| crystal | space group | case | theory | calculated Eg [eV] | observed |
|---|---|---|---|---|---|
| lonsdaleite (carbon) | - | - | GW (G₀W₀@PBE) | 4.53 | C (diamond, Fd-3m): band gap = 5.5 eV (300 K) |
| ordered SnS0.5Se1.5 | P-3m1 | in the unit cell of W2SSe3 | DFT-PBE | 0.00 | - |
| BiCd2AsS6 | P-31c | - | DFT (LDA) | 0.17 | - |
| PtCo3Si8 | C2/m | in the unit cell of Co3NiSi8 | DFT (LDA) | 0.00 | - |
| Si7C | C2/m | - | WC | 0.00 | - |
| t-zirconium oxide | - | - | PBE0@PBE | 6.79 | band gap = 5.8 eV (tetragonal) |
| AlGa2InS6 | Cm | - | DFT-r2SCAN | 1.72 | - |
| ordered Mg0.5Zn0.5O | P3m1 | biaxially strained by +3% in the (0001) plane, cell otherwise fixed | HSE06@PBE | 3.39 | Mg0.5Zn0.5O (alloy): band gap = 4.5 eV (film) |
| ScLaSi2O7 | C2 | pressure: 16 GPa | GW (G₀W₀@PBE) | 7.63 | - |
| CdPbS2 | P3m1 | in the unit cell of PbCdSe2 | DFT-PBEsol | 1.27 | - |
| alpha-cristobalite-like CO2 | P41212 | -1.2% biaxial strain in the (001) plane | HSE06@PBE | 9.05 | - |
| NiPtIr2Si4 | Pm | uniaxial strain ∥ [100]: +2.4% | RPBE | 0.00 | - |
| MgGeN2 | R3m | - | revPBE+D3(BJ) | 0.34 | MgGeN2 (Pna21): band gap = 4.28 eV (film, optical transmittance) |
| SnSi4Ge5 | Cm | +3.6% biaxial strain in the (010) plane | DFT-r2SCAN | 0.00 | - |
| NiCo2RuSi8 | C2/m | under biaxial strain of +1% in the (010) plane | revPBE | 0.00 | - |
| BiPb | C2/m | - | DFT-PBE | 0.00 | - |